First-principles data

r2SCAN, against HSE06's band edges predicts that Naᵢ in β-BiNbO₄ has a donor energy level below the bottom of the conduction band of 0.43 eV and a deepest defect level measured from the nearest band edge of 0.43 eV.
r²SCAN predicts that rhombohedral Sr₄HfO₆ (R-3c, no. 167) has a D_calc of 6.02 g/cm³, a formation energy with respect to competing phases of 66 meV per atom and a cohesive energy of 6.00 eV/atom.
r2SCAN+U gives a (120)-oriented orthorhombic perovskite CaVO₃ surface an Ead of H₂O on a metal(loid) cation of -1.07 eV, an Ead of NH₃ on a metal(loid) cation of -0.97 eV and a cation-site adsorption energy of H₂O relative to that of NH₃ of -0.10 eV.
r²SCAN predicts that the (100) surface of BaBi2O4 (C2/m) has an E_vac − E_VBM of 4.99 eV.
r²SCAN gives orthorhombic UWO₅ (P222₁, no. 17) a computed bandgap energy of 0.00 eV.
r²SCAN gives cubic ordered CaMg₀.₅Zn₀.₅ (Fm-3m, no. 225) a volume of 27.5 Å³/atom.
r2SCAN+rVV10 predicts that hexagonal Ni₂P has a volume of 10.8 Å³/atom. Measurements on Ni2P (P-62m) find a volume of 11.17 Å³/atom (diffraction).
r²SCAN gives orthorhombic ZnTa₂O₆ a D_calc of 8.49 g/cm³, a formation energy with respect to competing phases of -17 meV per atom and a cohesive energy of 6.62 eV/atom.
r²SCAN predicts that cubic Hf₇Te (Fm-3m, no. 225) has a particle elongation (Gibbs–Wulff construction) of 1, a degree of flatness of the equilibrium particle shape of 1, a relative area of the most exposed facet family in the Wulff construction of 47 %, a weighted surface energy γ̄ (Wulff shape) of 1.59 J m⁻², a formation energy at a particle size of 5 nm of 0.189 eV/atom and a particle sphericity from the Wulff construction of 0.95.
rev-vdW-DF2 predicts that monoclinic LaAsOS₂ (P2₁/c, no. 14) has a D_calc of 4.49 g/cm³ and a formation energy with respect to competing phases of -33 meV per atom.
r2SCAN+rVV10 gives a (103)-oriented tetragonal LaPd₂Al₂ surface (P4/nmm, no. 129) an E_vac − EF of 3.85 eV.
r²SCAN gives tetragonal BeGeAs₂ (I-42d, no. 122) (temperature: 300, carriers: electrons, doping: 19) an n-type power factor anisotropy at room temperature (AMSET, best-axis peak over worst-axis value at the same doping) of 2.1, a zT_max (n-type, 300 K, assumed κ_lat) of 0.63, a deformation potential Ξ of the conduction band of 1.3 eV, an ε_inf specified in the AMSET settings of 11.2, a static relative permittivity supplied to AMSET of 12.2 and an effective polar optical phonon energy ħω_po of 34 meV.
r2SCAN+rVV10 predicts that BaPt (R-3m) has a volume of 37.2 Å³/atom. As measured, BaPt (P63/mmc) has a volume of 30.01 Å³/atom (293 K, diffraction).
r²SCAN gives Li16Tl15Zn16CrS32 (P1) (remark: the magnetic order is undecided) a magnetic moment of 0.06 μB/atom.
r²SCAN gives a (100)-oriented tetragonal Zr₆Pb₂O surface (P4/mnc, no. 128) an E_vac − EF of 3.35 eV.
r²SCAN gives a (010)-oriented orthorhombic Fe₃Pt₁₃ surface (Amm2, no. 38) a H₂S adsorption energy ΔE_ads in the molecular state from r2SCAN of -0.58 eV.
HSE06 gives monoclinic SrLaN₂ (C2/m, no. 12) a magnetic moment of 0.00 μB/atom.
r2SCAN+rVV10 predicts that cubic In₂₇SbP₂₆ (F-43m, no. 216) has a magnetic moment of 0.00 μB/atom.
r²SCAN predicts that the (150) surface of SrPdCd4 (Cmcm) has an E_vac − EF of 3.38 eV.
r²SCAN predicts that monoclinic InWO₄ (P2/c, no. 13) has a rigidity modulus of 62 GPa and a Young's modulus E of 163 GPa.
G0W0@r2SCAN (with r2SCAN's spin-orbit coupling added) predicts that tetragonal Sr₂AgScO₄ (P4/mmm, no. 123) has a computed G0W0+SOC direct band gap of 3.58 eV and a computed difference between the direct and fundamental band gaps (G0W0+SOC) of 0.19 eV.
r2SCAN+rVV10 predicts that hexagonal UIrAl (P-62m, no. 189) has a largest atomic magnetic moment of 1.94 μ_B, a saturation magnetisation μ_0M_s of 0.00 T, a magnitude of the spin polarisation of the Fermi-level density of states of 0.00 % and an energy of the lowest non-ferromagnetic order relative to the ferromagnetic state of -5 meV per magnetic atom. Experimentally, UIrAl (P-62m) has an ordered moment of 0.93 μB (for U, give or take 0.1, at a low temperature, by neutron diffraction, on a single crystal) and a saturation moment per atom of 0.32 μB (magnetization).
r²SCAN gives distorted perovskite CaHfS₃ a rigidity modulus of 45 GPa and a Young's modulus E of 113 GPa.
r2SCAN+rVV10 predicts that tetragonal TiRhCu₂ (P4mm, no. 99) has a rigidity modulus of 48 GPa and a Young's modulus E of 131 GPa.
r²SCAN predicts that K4HfO4 (P-1) has a computed bandgap energy of 3.44 eV.
r2SCAN+rVV10 gives Gd7Pt2Te2 (Imm2) a volume of 27.9 Å³/atom.
r²SCAN gives rhombohedral ordered ZnSe₀.₇₅S₀.₂₅ (R3m, no. 160) a hydrogenic donor ionization energy ED of 24.6 meV, an effective donor Bohr radius aD of 31.4 Å and a total (electronic + ionic) dielectric constant ε0 for screening of a point charge of 9.3.
r2SCAN+rVV10 gives orthorhombic Ca₆Hg₅Tl (Immm, no. 71) a particle elongation (Gibbs–Wulff construction) of 1, a degree of flatness of the equilibrium particle shape of 1.009, a weighted surface energy γ̄ (Wulff shape) of 0.83 J m⁻², a formation energy at a particle size of 5 nm of -0.428 eV/atom and a particle sphericity from the Wulff construction of 0.93.
r²SCAN predicts that triclinic Bi₃Nb₁₂WO₃₆ (P1, no. 1) has a largest atomic magnetic moment of 0.37 μ_B and a saturation magnetisation μ_0M_s of 0.02 T.
HSE06 gives cubic Si₅₃As (F-43m, no. 216) a D_calc of 2.39 g/cm³ and a formation energy with respect to competing phases of 17 meV per atom.
r2SCAN+rVV10 predicts that Cu7Si (P-6m2) has an E_form of -0.05 eV/atom.
r2SCAN+rVV10 gives orthorhombic Cd₂ZnS₃ (Imm2, no. 44) a volume of 22.9 Å³/atom.